First-principles data

Task: estimate the PET-OMat-S (machine-learned potential) result for W2TaSi6 (space group C2/m).
Answer: lowest zone-centre optic mode frequency (negative when imaginary) 124.4 1/cm

Task: estimate the PBEsol result for Pb8S7Se (space group P2/m).
Answer: mean atomic volume 26.1 Å³ per atom

Task: estimate the PBEsol result for Fe8PtNi3 (space group P-3m1).
Answer: net magnetic moment μ 1.91 μ_B/atom

Task: estimate the LAK result for K3MoBr6 (space group Fm-3m).
Answer: net magnetic moment μ 0.30 μ_B/atom

Q: What does PBE0+D3(BJ)-ATM give for YSc2In2N5 (space group P-1) (remark: doubtful: it includes the strain energy of another functional's geometry)?
A: The ΔE relative to the C2/m configuration is 9.895 meV atom⁻¹.

As measured, GeO2 (P3221) has a volume of 13.53 Å³/atom (diffraction).
Task: estimate the rigid-ion Morse (force field) result for quartz-type germanium(IV) oxide.
Answer: mean atomic volume 16.6 Å³ per atom

In experiments on Ga2AlN3 (alloy, P63mc), the band gap is 4.09 eV (film, photoluminescence peak).
Q: What does PBE give for Ga2AlN3 (space group Cc) ((001) biaxial strain, ε = -3%)?
A: The theoretical direct band gap is 2.488 eV.

Q: What does PBE give for MnZnS2 (space group Cm) (remark: doubtful)?
A: The electron effective mass m* is 1.32 mₑ.

Task: estimate the r2SCAN result for hexagonal close-packed palladium ((10-10) biaxial strain, ε = +2%).
Answer: lowest zone-centre optic mode frequency (negative when imaginary) 37.96 1/cm

In experiments on Si3N4 (P63/m), the volume is 10.39 Å³/atom (200 K, diffraction).
Task: estimate the LAK result for γ-trisilicon tetranitride.
Answer: mean atomic volume 8.3 Å³ per atom

Task: estimate the r2SCAN result for Sn4SSeTe2 (space group Pm) (-0.8% biaxial strain in the (001) plane).
Answer: energy difference ΔE with respect to the unstrained lattice 0.535 meV atom⁻¹ and average in-plane stress (σ_xx + σ_yy)/2 (tensile > 0) -0.339 GPa

Q: What does PBE give for Pr2Ni3Ge5 (space group Ibam)?
A: The a-axis length is 9.844 angstrom, the b-axis lattice constant is 11.89 angstrom and the c is 6.000 angstrom.

Task: estimate the PET-MAD-S 1.6 (machine-learned potential) result for Sr2CaTi3O9 (space group P4/mmm) (at 3 GPa).
Answer: mean atomic volume 11.6 Å³ per atom

Task: estimate the LDA result for NaAlS2 (space group I41/amd).
Answer: theoretical bandgap energy 1.96 eV

Task: estimate the PBE result for La2ScAlO6 (space group P4/mmm) (at 5 GPa).
Answer: mean atomic volume 12.0 Å³ per atom

Q: What does r2SCAN give for PtNi3GeSi3 (space group Pm)?
A: The DOS within ~0.2 eV of E_F is 0.267 states/eV per atom.

Task: estimate the rev-vdW-DF2 result for h-boron nitride (-2.25% (0001) biaxial strain, out-of-plane dimension fixed) (remark: doubtful).
Answer: hole effective mass m_h* harmonically averaged over directions 0.904 mₑ

Q: What does HSE06 give for Mg2SSe (space group P-4m2) (-1% biaxial strain in the (001) plane)?
A: The theoretical direct band gap is 3.834 eV.

Task: estimate the MACE-MPA-0 (machine-learned potential) result for Co3FeSi4 (space group R3).
Answer: lowest zone-centre optic mode frequency (negative when imaginary) 160.1 1/cm

Task: estimate the SevenNet-l3i5 (machine-learned potential) result for inverse spinel dicadmium stannate (space group Imma).
Answer: formation energy -1.32 eV atom⁻¹

Q: What does PBE0@PBE give for CdHgS2 (space group P-4m2) ([110] axis strained uniaxially by -2%)?
A: The theoretical direct band gap is 1.820 eV.

Task: estimate the r2SCAN result for CoNi2Cu2 (space group R3m) ((0001) biaxial strain, ε = +1.5%).
Answer: a-axis length 2.514 angstrom, c 30.53 angstrom, calculated density 9.047 g/cm3, mean NN distance 2.475 angstrom, shortest Cu–X distance (X in the first shell) 2.489 angstrom and longest Cu bond length in the first coordination shell 2.546 angstrom

Q: What does PBEsol give for Ag3In4Sn (space group Pm) ([001] axis strained uniaxially by -1%)?
A: The DOS within ~0.2 eV of E_F is 0.375 states/eV per atom, the energy difference ΔE with respect to the unstrained lattice is 0.319 meV atom⁻¹ and the uniaxial stress (+ tensile, − compressive) is -0.332 GPa.

When unstrained NaH2N (Fddd) is measured, the volume is 11.79 Å³/atom (diffraction).
Q: What does PBEsol+D3(BJ) give for α-NaH2N (space group Fddd) ([001] axis strained uniaxially by +4.5%) (remark: doubtful: it relaxed to a cell whose proportions differ from the given one's by over 8%)?
A: The mean atomic volume is 10.3 Å³ per atom.

Task: estimate the PBEsol result for BaCaTi2O6 (space group Amm2).
Answer: mean atomic volume 12.1 Å³ per atom

Task: estimate the PBE+D3(BJ) result for MgSeO (space group R3).
Answer: electron effective mass m* 0.82 mₑ

Q: What does PBE+U give for LiAg2CrF6 (space group P21/c)?
A: The formation energy is -2.36 eV atom⁻¹.

Task: estimate the PBE result for HfZrTi2O8 (space group C222) (ε = +1.6% along [001], all other strain components zero) (remark: doubtful).
Answer: hole effective mass m_h* harmonically averaged over directions 2.616 mₑ

Q: What does PBEsol give for Cd5S2Se2Te (space group I-4m2)?
A: The electron effective mass m* is 0.06 mₑ.

Task: estimate the r2SCAN+D3(BJ) result for As8Te9 (space group R-3m).
Answer: DOS within ~0.4 eV of E_F 0.175 states/eV per atom

Task: estimate the r2SCAN result for HfVN2 (space group P4/mmm) (remark: not the ground state).
Answer: net magnetic moment μ 0.53 μ_B/atom

Task: estimate the HSE06 result for Cd2SeTe (space group P3m1).
Answer: theoretical bandgap energy 0.86 eV